With PBEsol, we obtain for Sr$_2$NbTiO$_6$ (P4/mmm) a mean atomic volume of 12.4 Å³ per atom. With PBE, we obtain for Sc$_2$InAlGaN$_5$ (Cm) (+3% biaxial strain in the (001) plane) a mean atomic volume of 11.4 Å³ per atom. In experiments on ThGeO4 (I41/amd), the volume is 14.24 Å³/atom (diffraction). With SevenNet-0 (machine-learned potential), we obtain for thorium orthogermanate (I4$_1$/amd) a mean atomic volume of 14.7 Å³ per atom. With PBEsol, we obtain for Ni7Pt (Fm-3m) a mean atomic volume of 11.1 Å³ per atom. Calculations on Si$_2$CGe (P3m1) with optB86b-vdW yield a mean atomic volume of 14.8 Å³ per atom. Calculations on HfZr3O8 (Pmm2) (+3% biaxial strain in the (010) plane) with PBE yield a mean atomic volume of 11.9 Å³ per atom. With PET-OMat-S (machine-learned potential), we obtain for Ru$_4$Ge$_3$C (R3) (+0.5% uniaxial strain along [0001]) a mean atomic volume of 13.8 Å³ per atom. With PBE+D3(BJ), we obtain for W4S3Se5 (Cm) (+1.5% uniaxial strain along [010]) a mean atomic volume of 19.1 Å³ per atom. Calculations on TiV$_3$O$_8$ (Immm) with PBE yield a mean atomic volume of 10.2 Å³ per atom. Calculations on NbSiC2 (P3m1) with SCAN yield a mean atomic volume of 12.3 Å³ per atom. With PET-OMat-S (machine-learned potential), we obtain for TiRuO$_3$ (R3c) a mean atomic volume of 10.4 Å³ per atom. With PBEsol, we obtain for Fe7PtPd6 (P4/mmm) (-0.75% biaxial strain in the (001) plane) a mean atomic volume of 13.1 Å³ per atom.